## cubic yttrium(III) oxide, La-on-Y substitution (site 2 of 2), on 1 of 16 sublattice sites
HSE06@PBE results
computed width of the largest electronic gap close to EF: 5.633 eV
computed gap between the highest occupied and lowest unoccupied levels: 5.633 eV
lab value: undoped Y2O3 (Ia-3): band gap = 5.6 eV (approximate value)

## Be2CsBO3F2 (space group No. 155), N-on-O substitution, on 1 of 12 sublattice sites
HSE03 results
computed width of the largest electronic gap close to EF: 3.568 eV
computed gap between the highest occupied and lowest unoccupied levels: 3.390 eV
cell spin magnetic moment: 1 Bohr magnetons
highest spin moment of any atom: 0.423 Bohr magnetons
lab value: undoped Be2CsBO3F2 (R32): optical gap = 8.23 eV (UV absorption edge)

## Mg2GeSiO6 (space group No. 146), neutral vacant Ge site, periodic cell with 40 atoms
LDA results
computed width of the largest electronic gap close to EF: 3.641 eV
computed gap between the highest occupied and lowest unoccupied levels: 0.000 eV

## Cd6SSe3Te2 (space group No. 156)
HSE06 results
computed width of the largest electronic gap close to EF: 0.938 eV
computed gap between the highest occupied and lowest unoccupied levels: 0.938 eV

## IrLiCs2C6N6 (space group No. 225), neutral vacant N site, periodic cell with 32 atoms
HSE06 results
remark: doubtful: the cell's symmetry or starting geometry may have kept it from a lower structure
computed width of the largest electronic gap close to EF: 1.541 eV
computed gap between the highest occupied and lowest unoccupied levels: 1.541 eV

## Na3As-type trisodium antimonide, Pb-on-Na substitution (11-fold site), on 1 of 18 sublattice sites
LAK results
computed width of the largest electronic gap close to EF: 0.716 eV
computed gap between the highest occupied and lowest unoccupied levels: 0.716 eV
lab value: undoped Na3Sb (α, P63/mmc): band gap = 1.1 eV

## ZnMgO2 (space group No. 156), neutral vacant Zn site (site 1 of 3), periodic cell with 48 atoms
r2SCAN+D3(BJ) results
computed width of the largest electronic gap close to EF: 2.979 eV
computed gap between the highest occupied and lowest unoccupied levels: 0.000 eV
lab value: Mg0.5Zn0.5O (alloy): band gap = 4.5 eV (film)

## SnGe5N8 (space group No. 6), neutral vacant Ge site (site 1 of 5), periodic cell with 28 atoms
r2SCAN results
computed width of the largest electronic gap close to EF: 0.503 eV
computed gap between the highest occupied and lowest unoccupied levels: 0.085 eV

## GaB4N5 (space group No. 160)
mBJ results
computed width of the largest electronic gap close to EF: 3.374 eV
computed gap between the highest occupied and lowest unoccupied levels: 3.374 eV

## Ge3C5 (space group No. 215)
GFN1-xTB (tight binding) results
computed width of the largest electronic gap close to EF: 2.383 eV
computed gap between the highest occupied and lowest unoccupied levels: 2.383 eV

## Al3InSb4 (space group P-43m)
PBE results
computed width of the largest electronic gap close to EF: 0.779 eV
computed gap between the highest occupied and lowest unoccupied levels: 0.779 eV

## MgZn3O4 (space group Pm-3m)
PBE0@PBE results
computed width of the largest electronic gap close to EF: 3.769 eV
computed gap between the highest occupied and lowest unoccupied levels: 3.769 eV
lab value: MgZn3O4 (alloy, P63mc): band gap = 3.83 eV (film, optical absorption)

## A-type lanthanum(III) oxide
r2SCAN0 results
computed width of the largest electronic gap close to EF: 6.318 eV
computed gap between the highest occupied and lowest unoccupied levels: 6.318 eV
lab value: band gap = 5.4 eV

## Al3Ga3InP7 (space group No. 8), Ge-on-Ga substitution (site 3 of 3), 11.1% Ge substitution
PBEsol results
computed width of the largest electronic gap close to EF: 1.258 eV
computed gap between the highest occupied and lowest unoccupied levels: 0.000 eV

## ZrSSe, neutral vacant Se site (site 2 of 3) in a sheet, periodic cell with 24 atoms
PW91 results
remark: doubtful: the moment doesn't fit the electron count, so bands are partly filled on this k-mesh
computed width of the largest electronic gap close to EF: 1.100 eV
computed gap between the highest occupied and lowest unoccupied levels: 0.000 eV

## GaInCdSe4 (space group No. 82), Pb-on-Ga substitution, on 1 of 5 sublattice sites
r2SCAN results
computed width of the largest electronic gap close to EF: 0.560 eV
computed gap between the highest occupied and lowest unoccupied levels: 0.147 eV

## MoWS2Se2 (space group No. 156)
PBE results
computed width of the largest electronic gap close to EF: 0.612 eV
computed gap between the highest occupied and lowest unoccupied levels: 0.612 eV
lab value: MoWS2Se2 (alloy, P63/mmc): optical gap = 1.74 eV (nanostructure, UV-Vis absorbance)

## MoSeTe (space group No. 187), As-on-Se substitution, on 1 of 8 sublattice sites
PBE results
computed width of the largest electronic gap close to EF: 0.354 eV
computed gap between the highest occupied and lowest unoccupied levels: 0.000 eV

## strontium hafnium oxide (space group No. 62), neutral vacant Sr site, periodic cell with 40 atoms
r2SCAN results
computed width of the largest electronic gap close to EF: 4.628 eV
computed gap between the highest occupied and lowest unoccupied levels: 0.000 eV
lab value: SrHfO3 (Pnma): band gap = 6.1 eV (film, spectroscopic ellipsometry)

## θ-aluminium oxide (space group No. 12)
mBJ results
computed width of the largest electronic gap close to EF: 6.609 eV
computed gap between the highest occupied and lowest unoccupied levels: 6.609 eV
lab value: band gap = 7.4 eV (θ)

## AlIn3O6 (space group No. 146), Zr-on-Al substitution, on 1 of 4 sublattice sites
SCAN results
computed width of the largest electronic gap close to EF: 1.972 eV
computed gap between the highest occupied and lowest unoccupied levels: 0.000 eV

## AlBN2 (space group P-4m2), neutral Al-on-B antisite, 32-atom cell
PBEsol results
computed width of the largest electronic gap close to EF: 2.935 eV
computed gap between the highest occupied and lowest unoccupied levels: 2.935 eV

## scandium mononitride (space group No. 139), -3% biaxial strain in the (001) plane
r2SCAN results
computed width of the largest electronic gap close to EF: 0.201 eV
computed gap between the highest occupied and lowest unoccupied levels: 0.201 eV
lab value: unstrained ScN (Fm-3m): band gap = 0.9 eV

## Al2InN3 (space group No. 156), neutral vacant N site (site 2 of 6), periodic cell with 36 atoms
r2SCAN results
computed width of the largest electronic gap close to EF: 1.536 eV
computed gap between the highest occupied and lowest unoccupied levels: 0.000 eV